DFT results

AuCr2GaO4 in C2/m was studied in SevenNet-0 (machine-learned potential) (remark: not the ground state; without LO-TO splitting), where its top optical phonon equals 578 cm⁻¹. Within PBEsol+D3, LaTeCl in P4/nmm (-3.6% uniaxial strain along [110]) (remark: without LO-TO splitting) is found to have a top optical phonon of 276 cm⁻¹. lithium indium sulfide in P3m1, No. 156 was studied in MACE-MPA-0 (machine-learned potential) (remark: without LO-TO splitting), where its top optical phonon equals 384 cm⁻¹. When LiInS2 (Pna21) is measured, the highest zone-centre phonon is 400.4 cm⁻¹ (single crystal, polarized infrared reflectivity fit). ruthenium metal was studied in PBEsol (remark: without LO-TO splitting), where its top optical phonon equals 264 cm⁻¹. PZO in P4mm, No. 99 (+0.75% biaxial strain parallel to (001)) was studied in PBEsol (remark: without LO-TO splitting), where its top optical phonon equals 547 cm⁻¹. Within PET-OMAD-S+D3(BJ) (machine-learned potential), lanthanum yttrium oxide in P3m1, No. 156 (ε_[0001] = +0.75%, uniaxial) (remark: without LO-TO splitting) is found to have a top optical phonon of 467 cm⁻¹. Within PBEsol, InSb in P4/mmm (at 1.5 GPa) (remark: without LO-TO splitting) is found to have a top optical phonon of 153 cm⁻¹. In the lab, InSb (zinc blende, F-43m) at ambient pressure shows a highest zone-centre phonon of 180 cm⁻¹ (Raman spectroscopy). AgEuO2 in R-3m, No. 166 was studied in SevenNet-l3i5 (machine-learned potential) (remark: without LO-TO splitting), where its top optical phonon equals 506 cm⁻¹. Al2NP in P-4m2, No. 115 was studied in MACE-MPA-0 (machine-learned potential) (remark: without LO-TO splitting), where its top optical phonon equals 532 cm⁻¹. Within r2SCAN, WTaSi4 in Cmmm, No. 65 (-2.25% [001] uniaxial strain, lateral dimensions fixed) (remark: without LO-TO splitting) is found to have a top optical phonon of 417 cm⁻¹. alpha-quartz silicon dioxide in P3121, No. 152 (+1% biaxial strain parallel to (0001)) was studied in non-SCC DFTB (tight binding) (remark: without LO-TO splitting), where its top optical phonon equals 1183 cm⁻¹. Experimentally, unstrained SiO2 (P3221) has a highest zone-centre phonon of 1157 cm⁻¹ (1.5 K, infrared reflectivity fit). Within PBEsol, HfTiMg2O6 in R3, No. 146 (remark: without LO-TO splitting) is found to have a top optical phonon of 685 cm⁻¹. Within PBE+D3(BJ), Bi2Mg2Ca in P-3m1, No. 164 (+1% biaxial strain parallel to (0001)) (remark: without LO-TO splitting) is found to have a top optical phonon of 239 cm⁻¹. SrMgSe2 in R-3m (+1.5% biaxial strain in the (0001) plane) was studied in PBEsol (remark: without LO-TO splitting), where its top optical phonon equals 246 cm⁻¹. Within GFN1-xTB (tight binding), ordered Ge0.125Si0.875 in Cmm2, No. 35 (remark: without LO-TO splitting) is found to have a top optical phonon of 461 cm⁻¹. PtPdS2 in R3m, No. 160 was studied in optB88-vdW (remark: without LO-TO splitting), where its top optical phonon equals 297 cm⁻¹.